First-principles data

According to HSE06, NiAs-type TiTe (P = 3 GPa) has a mean density of states in a window of roughly ±0.2 eV centred on EF of 0.396 states/eV per atom and a ⟨vF⟩ of 2.799 10⁵ m/s.

According to MS-B86bl, ordered GaAs0.8Sb0.2 (space group R-3m) (remark: doubtful: it includes the strain energy of another functional's geometry) has an E_form of -0.02 eV per atom.

According to HSE06, ordered Sn0.5Si0.5O2 (space group P6_3) has a theoretical band gap Eg of 5.07 eV.

At the r²SCAN level, LaRh2P (space group Cmmm) shows a mean density of states in a window of roughly ±0.2 eV centred on EF of 0.494 states/eV per atom.

According to LDA, USn (space group R-3m) has a net spin moment of 0.90 μB/atom.

According to SevenNet-l3i5 (machine-learned potential), SrCuTeO6 (space group P-31c) has an isotropic shear modulus μ (Hill approximation) of 36.06 GPa, a Hill Young's modulus EH of 95.01 GPa, a highest phonon frequency at q = 0 for the cell used in the calculation of 651.7 cm^-1, a configurational energy (P312 ordering taken as zero) of -0.223 meV per atom, a polycrystalline Poisson's ratio ν (Hill average) of 0.318 and a longitudinal acoustic velocity (polycrystalline average) of 5.230 km/s.

According to HSE06, MgZrPd2 (space group P6_3/mmc) has a lowest zone-center optical phonon frequency (negative if imaginary) of 66.30 cm^-1.

According to PBEsol+SOC, Ce2SeH4 (space group R-3m) has a net spin moment of 0.27 μB/atom.

According to PBEsol, RbIBr2 (space group R-3m) (at the lattice parameters of KIBr2) has a directional harmonic mean hole mass ⟨1/mh*⟩⁻¹ of 1.603 m0.

According to HSE12+SOC, BaAgNaSe2 (space group Cmme) (remark: doubtful) has a directional harmonic mean hole mass ⟨1/mh*⟩⁻¹ of 1.713 m0.

At the MACE-MPA-0 (machine-learned potential) level, Au2CdGeS3Te (space group Cm) shows an E_form of -0.20 eV per atom.

At the B3PW91 level, CaFeOTe (space group P2_1/m) shows a net spin moment of 0.00 μB/atom.

At the SOGGA level, La4Tl3 (space group R-3) shows a mean density of states in a window of roughly ±0.4 eV centred on EF of 1.040 states/eV per atom.

According to r²SCAN, YC (space group Fm-3m) has an average volume per atom of 16.5 A^3/atom.

When FeGe2 (I4/mcm) is measured, the ordered moment is 1.2 μB (for Fe). According to HSEsol, FeGe2 (space group C2/m) has a mean density of states in a window of roughly ±0.2 eV centred on EF of 0.244 states/eV per atom, a spin polarization near the Fermi level of -8.22 % and a maximum atom-resolved spin moment of 1.759 μB.

At the PBEsol+DMFT level, MoCoGe (space group Pnma) (P = 6 GPa) shows a long-time d-shell moment in the paramagnet (maximum over sites) of 0.245 μB, a highest instantaneous on-site magnetic moment of the d electrons of 1.789 μB and a mass enhancement m*/m of 1.338.

In the lab, Cu4O3 (I41/amd) shows an ordered moment of 0.46 μB (for Cu, on Cu²⁺, the only magnetic site, by neutron diffraction, on a natural single crystal). At the HSE06 level, Cu4O3 (space group I41/amd) (-2.4% biaxial strain in the (110) plane, other dimensions held) shows a maximum atom-resolved spin moment of 0.722 μB.

According to mBEEF, HfIr5Al4 (space group P4/mmm) (under uniaxial strain of +1.5% in the [001] direction) has a mean density of states in a window of roughly ±0.2 eV centred on EF of 0.189 states/eV per atom, an E_strain of 2.648 meV per atom and a uniaxial stress σ (positive in tension) of 4.216 GPa.

According to PBEsol0, Be4MgTe5 (space group I-4m2) (at the lattice parameters of Be4CdTe5) has a theoretical band gap Eg of 3.34 eV.

At the r²SCAN level, MgCd2Sc6In3 (space group C2/m) shows an incompressibility of 71 GPa.

At the MGGAC level, FeMnO3 (space group P2_1/m) (P = 4 GPa) shows a net spin moment of 1.40 μB/atom.

According to PBEsol, Ti4PtNiAl6 (space group Imm2) ((001) biaxial strain, ε = -0.5%) has a mean density of states in a window of roughly ±0.4 eV centred on EF of 0.702 states/eV per atom, an E_strain of 0.530 meV per atom and an average in-plane stress (σxx + σyy)/2 (tensile > 0) of -1.190 GPa.

At the r²SCAN level, Li3O2 (space group R-3m) shows a mean density of states in a window of roughly ±0.2 eV centred on EF of 0.565 states/eV per atom.

According to PBEsol, Pb2Cd2S3Te (space group R3m) has a directional harmonic mean hole mass ⟨1/mh*⟩⁻¹ of 0.852 m0.

According to HSE06, Co2Pt3Ni2 (space group I4mm) (+1.2% uniaxial strain along [110]) has a theoretical band gap Eg of 0.00 eV.

At the PBEsol level, Cs2ScAlC4O12 (space group P-1) (remark: doubtful) shows a directional harmonic mean hole mass ⟨1/mh*⟩⁻¹ of 3.548 m0.

At the HSE06+D3 level, C3H3BrN2O3 (space group P2_1/m) shows a minimum first-shell coordination distance d_min of Br of 1.831 Å and a distance from Br to its farthest first-shell neighbor of 1.831 Å.

At the EAM (force field) level, CoPt7 (space group I4/mmm) ((001) biaxial strain, ε = +1.6%) shows an average volume per atom of 14.6 A^3/atom.

According to r²SCAN, ZnIn3AsTe4 (space group P1) (P1 site ordering, fraction of unlike pairs = 44%) has an average volume per atom of 33.1 A^3/atom.

According to PET-OMat-S (machine-learned potential), CaLa2Zn6 (space group P6/mmm) has a lowest zone-center optical phonon frequency (negative if imaginary) of 62.95 cm^-1.

According to EAM (force field), FeCoPtNi (space group Pmmm) has an average volume per atom of 11.7 A^3/atom.

According to PET-OMat-S (machine-learned potential), YPt2Ge2 (space group I4/mmm) has an average volume per atom of 18.9 A^3/atom.